M-YTaO4 (space group C2/c) (+3% uniaxial strain along [100]) was studied in HSE, where its computed smallest direct gap equals 5.981 eV, its energy relative to the unstrained cell equals 6.318 meV/atom and its uniaxial stress, positive in tension equals 4.971 GPa. Experimentally, unstrained YTaO4 (C2/c) has an optical gap of 5.0 eV (single crystal, absorption edge from Tauc plots of polarized transmittance).

Cd2BeS3 (space group No. 164) was studied in LDA+U (remark: without LO-TO splitting), where its highest zone-center phonon frequency equals 394 cm-1.

Within HSE06+D3(BJ), ordered Hf0.5Ti0.5Se3 (space group No. 6) is found to have a computed band gap of 0.42 eV.

Within PET-MAD-S 1.6 (machine-learned potential), PbGe3Si (space group No. 44) ([010] axis strained uniaxially by -3%) is found to have a volume of 25.4 Å³/atom.

HgSrO2 (space group No. 194) was studied in GGA-PBEsol, where its static dielectric constant equals 7.4.

Al5CoLa (space group No. 123) was studied in AM05, where its formation energy equals -0.36 eV/atom.

Within HSE, CsSbTeO6 (space group No. 149) (remark: doubtful: it includes the strain energy of another functional's geometry) is found to have a formation energy of -1.42 eV/atom.

Within HSE, GaPt2Sr2Ge (space group No. 99) is found to have a lowest optical phonon at the zone centre (negative if imaginary) of -37.11 cm⁻¹.

Within r²SCAN, Al4P2AsSb (space group No. 25) (remark: without LO-TO splitting) is found to have a highest zone-center phonon frequency of 404 cm-1.

Pb3MgSnTe5 (space group R3m) was studied in r2SCAN+SOC, where its formation energy equals -0.48 eV/atom.

Within AM05, TaS (space group No. 166) is found to have a lowest optical phonon at the zone centre (negative if imaginary) of 121.8 cm⁻¹.

TaYGe (space group No. 129) was studied in HISS, where its computed band gap equals 0.00 eV.

ZnHg2Pb3S6 (space group No. 156) was studied in HISS+SOC, where its computed band gap equals 1.37 eV.

Within HSE, Ga2Mn2S5 (space group No. 164) (remark: not the ground state) is found to have a computed band gap of 1.05 eV. Experiment gives Ga2Mn2S5 (P-3m1) a band gap of 1.58 eV (powder, diffuse reflectance).

EuOH (space group R-3m) (-1.5% biaxial strain in the (0001) plane) was studied in r2SCANh, where its largest spin moment on one atom equals 6.019 μB, its energy relative to the unstrained cell equals 4.888 meV/atom and its mean in-plane stress, positive in tension equals -3.949 GPa.

Ti2PbSnO6 (space group No. 107) was studied in DD-r2SCANH, where its computed band gap equals 2.65 eV.